First-principles data

formula & space group & functional & result & lab value \\
\hline
K$_{6}$SrO$_{4}$ & P$\bar{4}$3m & r2SCAN & heat of formation -1.40 eV/atom & - \\
InC$_{2}$N$_{3}$ & P$\bar{1}$ & HSE06 & calculated E$_{gap}$ 2.58 eV & - \\
CaY3Pd4 & Im-3m & r2SCAN & solar absorptivity of a planar surface 37 %; negative of the ratio of the real to the imaginary part of the permittivity at 633 nm 0.99; reflectance R at λ = 633 nm 66 %; T$_{vis}$ (daylight, 10 nm thick film) 50 %; variation of reflectance R with polarisation at 633 nm 0 points; intermediate principal plasma energy normalized to the largest 1 & - \\
HoCuSnCl$_{6}$ & R3 & r2SCAN & D$_{calc}$ 3.71 g/cm3; formation energy with respect to competing phases 44 meV per atom & - \\
Na3AlF6 & P21/c & r²SCAN+rVV10 & net magnetic moment μ 0.00 μB per atom & - \\
BaMgF4 & Cmc21 & r2SCAN & calculated minimum vertical gap between the valence and conduction bands 8.03 eV & optical gap = 9.5 eV (absorption onset from transmission and excitation spectra) \\
titanium(III) oxyfluoride & P4/mmm & r²SCAN+rVV10, for the best-conducting or the mean polarisation & energy of the first plasmon for the polarisation of highest conductivity or averaged over polarisations 3.05 eV & - \\
AcNi & P63/mmc & PBEsol & ω$_{log}$ 7.9 meV; London magnetic penetration depth of the defect-free crystal 69 nm; superconducting coherence length in the clean limit 634 nm; λ⟨ω²⟩ 65 meV² & - \\